First-principles data

Within DFT (LDA), Pb4S2TeSe [Pm] (remark: without LO-TO splitting) is found to have a top optical phonon of 219 cm⁻¹.
Within DFT (LDA), BaCu2PAs [I4mm] is found to have a calculated band gap of 0.0 eV.
InGa2AlAs4 [Pm] was studied in HSE06@PBE, where its calculated band gap equals 1.3 eV.
Au3Ag2Cu2Al2 [P3m1] (on the lattice of Au3Ag2Cu2In2) was studied in revPBE, where its density of states within about 0.2 eV of the Fermi level equals 0.291 states/eV per atom.
Within DFT-PBE, NaCaIn3P4 [P-43m] is found to have a lowest optical phonon at the zone centre (negative if imaginary) of 62.50 cm⁻¹.
L10 PtFe [P4/mmm, #123] (under biaxial strain of +1% in the (001) plane) was studied in PET-OMat-S (machine-learned potential), where its energy relative to the unstrained cell equals 3.115 meV/atom and its mean in-plane stress, positive in tension equals 3.623 GPa.
Within DFT-PBEsol, InAlO3 (indium aluminum oxide) [R32, #155] (under biaxial strain of +2% in the (10-10) plane) is found to have an energy relative to the unstrained cell of 7.810 meV/atom and a mean in-plane stress, positive in tension of 6.131 GPa.
h-BN [P63/mmc] (-1.5% uniaxial strain along [0001]) was studied in non-SCC DFTB+LJ (tight binding), where its mean electron mass equals 0.56 electron masses.
LaFeS3 (lanthanum iron sulfide) [R3m, #160] (1.5 GPa) was studied in DFT-PBE, where its lattice constant a equals 6.474 Å, its lattice constant c equals 7.954 Å, its density equals 5.020 g/cm³, its mean distance to the nearest neighbour equals 2.376 Å, its shortest distance from Fe to its first shell of neighbours equals 2.212 Å and its longest distance from Fe to its first shell of neighbours equals 2.421 Å.
MgGeCSe [R3m, #160] was studied in PBEsol+D3(BJ), where its calculated band gap equals 0.0 eV.
Within PBE+U, KTl2Mn2F7 (potassium thallium manganese fluoride) [I4/mmm, #139] is found to have a lattice constant a of 4.278 Å and a lattice constant c of 22.53 Å.
Within DFT (LDA), InGa2AlO6 (indium gallium aluminum oxide) [R3, #146] is found to have a hole mass (harmonic mean over directions) of 1.701 m_e.
Within PET-OMat-S (machine-learned potential), regular Heusler GaCoFe2 is found to have a volume of 12 Å³ per atom. In experiments on GaCoFe2 (Fm-3m), the volume is 11.99 Å³/atom (diffraction).
ordered CuBr1.5I0.5 [P-6m2, #187] was studied in SevenNet-0 (machine-learned potential), where its elastic constant C44 equals 10.34 GPa and its Poisson's ratio (Hill average) equals 0.387.
HfSiC2 [R3m] (+1% uniaxial strain along [1-100]) was studied in HSE06@PBE, where its calculated band gap equals 2.0 eV.
ordered In0.5Al0.5N [Pmc21, #26] was studied in PET-OMat-S (machine-learned potential), where its energy of formation equals -0.7 eV per atom.
Within SevenNet-0 (machine-learned potential), TlGaZr2O6 (thallium gallium zirconium oxide) [Amm2, #38] (remark: without LO-TO splitting) is found to have a top optical phonon of 840 cm⁻¹.
1T-HfSe2 [P-3m1] (+4.5% shear strain between [11-20] and [0001]) was studied in PBE+D3(BJ) (remark: without LO-TO splitting), where its top optical phonon equals 219 cm⁻¹.
Within r2SCAN+D3(BJ), Sn4S2Se3Te3 [P3m1, #156] (at the lattice parameters of Pt4S2Se3Te3) is found to have a density of states within about 0.4 eV of the Fermi level of 0.270 states/eV per atom.
Sc2InN3 (scandium indium nitride) [P-3m1, #164] (4.5 GPa) was studied in MS2, where its mean electron mass equals 0.52 electron masses.
Within MACE-MPA-0 (machine-learned potential), InScO3 (indium scandium oxide) [R-3, #148] is found to have an energy of formation of -2.7 eV per atom.
Within SevenNet-0 (machine-learned potential), Sn2GeSi4 [R3m, #160] is found to have an energy of formation of 0.1 eV per atom.
Within DFT-PBEsol, GaAlSb2 [P-4m2] is found to have an elastic constant C33 of 80.51 GPa and an elastic constant C44 of 37.94 GPa.
Within DFT-PBEsol, BiGaO3 (bismuth gallium oxide) [P63/mmc, #194] is found to have an elastic constant C44 of 88.90 GPa, a Poisson's ratio (Hill average) of 0.366, a longitudinal speed of sound in a polycrystal of 5.183 km/s, a transverse speed of sound in a polycrystal of 2.381 km/s and an elastic Debye temperature of 335.8 K.